Calculated properties

fluorite-type FeSi₂, ε_biax = +3.6% in the (001) plane by MS2 -> volume per atom 13.2 A^3/atom; vs experiment: unstrained FeSi2 (P4/mmm): volume 12.47 Å³/atom (diffraction)
Hf2MoPd (space group Fm-3m) by r²SCAN -> elastic stiffness constant C44 69.13 GPa, Poisson's ratio νH in the Hill approximation 0.307, longitudinal wave velocity of the polycrystalline aggregate 4.588 km/s, aggregate shear-wave velocity VS 2.422 km/s, θD from elastic constants 309.0 K
Heusler LuPd₂Sn, under +0.75% shear between [001] and [110] by HSE -> calculated band gap Eg 0.00 eV; vs experiment: unstrained LuPd2Sn (Fm-3m): band gap 0 eV (a metal, no gap)
ordered Ta₀.₂₅Nb₀.₇₅N (space group Cm) by HSE -> formation enthalpy -1.26 eV/atom
SrAlInSnO₆ (space group R3), ε_biax = +2% in the (112̄0) plane by optB88-vdW -> calculated band gap Eg 2.77 eV
MoGaSb (space group I4mm) by PET-OMAD-S (machine-learned potential) (remark: without LO-TO splitting) -> maximum zone-center phonon frequency (no LO-TO splitting) 235 cm-1
LiCrSe2 (space group R3m) by r²SCAN -> volume per atom 20.1 A^3/atom
Fe₃CoB₂ (space group Fmm2) by WC (remark: doubtful: it includes the strain energy of another functional's geometry) -> formation enthalpy -0.33 eV/atom
LaSc₂RhZn₂ (space group I4mm) by PET-MAD-S 1.6 (machine-learned potential) -> formation enthalpy -0.54 eV/atom
IrO₂ (space group P4₂/mnm) by GGA-PBEsol -> mean density of states in a window of roughly ±0.4 eV centred on EF 0.462 states/eV per atom, Drude plasma energy ħω_p averaged over directions 3.954 eV, free-carrier plasma energy in the ab plane 4.264 eV, Drude plasma frequency for light polarized along c 3.243 eV, mean ρ0 × λ over crystal directions 11.82 10⁻¹⁶ Ω m², resistivity–mean free path product in the basal plane 10.58 10⁻¹⁶ Ω m²
SrSc2HfO6 (space group R-3) by r²SCAN (remark: without LO-TO splitting) -> maximum zone-center phonon frequency (no LO-TO splitting) 635 cm-1
ScInCaSe₃ (space group Cmcm) by r²SCAN -> harmonic mean of the directional hole effective masses 0.835 m₀